Calculated properties

DFT-PBEsol gives Ti4Fe2O in C2/m (remark: doubtful: it includes the strain energy of another functional's geometry) a formation energy of -0.79 eV/atom.
PET-OMAD-S (machine-learned potential) gives Cd3SeTe2 in P3m1 a formation energy of -0.43 eV/atom.
DFT-PBE gives M'-yttrium tantalate (-0.5% [010] uniaxial strain) a lattice constant a of 5.153 Å, a lattice constant b of 5.511 Å, a lattice constant c of 5.342 Å, a density of 7.356 g/cm³, a mean distance to the nearest neighbour of 1.991 Å and a shortest distance from O to its first shell of neighbours of 1.885 Å. As measured, YTaO4 (M' monoclinic, P2/c) has a density of 7.55 g/cm³ (lightly doped phosphor). As measured, YTaO4 (P2/c) has a = 5.109, c = 5.296 Å (powder, synchrotron X-ray diffraction, on the paper's own axes).
DFT (LDA) gives NaLiAsPN₄ in I4̄ (+1.5% [001] uniaxial strain) an electron effective mass of 0.54 m_e.
rev-vdW-DF2 predicts that PdSe₂ (palladium diselenide) in Pa3̄ has a volume of 20.1 Å³/atom. Experiment gives PdSe2 (Pbca) a volume of 21.20 Å³/atom (diffraction).
PBE+D3 predicts that LiIn in R3̄m has a volume of 20.9 Å³/atom. Experiment gives LiIn (Fd-3m) a volume of 19.53 Å³/atom (diffraction).
DFT-PBEsol predicts that ordered Mg₀.₅Cd₀.₂₅Zn₀.₂₅S in I4̄2m (+1.2% isotropic strain within the (001) plane) has a computed smallest direct gap of 2.088 eV.
GW (G0W0 from PBE) predicts that CaTiO₃ (calcium titanate) in P4mm has a computed smallest direct gap of 4.635 eV. Experiment gives CaTiO3 (orthorhombic perovskite, Pnma) a smallest direct gap of 3.5 eV (Gamma-Gamma, approximate).
PET-OMat-S (machine-learned potential) gives Ga7AlP8 in P-4m2 (on the lattice of Ga7AlAs8) (remark: without LO-TO splitting) a highest zone-center phonon of 393 cm-1.
DFT-PBE gives MnP-type iron arsenide (-2.4% isotropic strain within the (010) plane) a largest spin moment on one atom of 1.016 μB and a mean in-plane stress, positive in tension of -6.502 GPa. Measurements on unstrained FeAs (MnP type, Pnma) find an ordered moment of 0.51 μB (for Fe, double-helix order).
BLYP gives SrCaVO₄ in I4mm a density of states within about 0.2 eV of the Fermi level of 0.311 states/eV per atom, a spin polarisation near the Fermi level of 83.36 % and a largest spin moment on one atom of 0.782 μB.
DFT-PBEsol gives ordered Mg₀.₂₅Zn₀.₇₅O in Pmm2 (-2% isotropic strain within the (001) plane) a volume of 11.7 Å³/atom.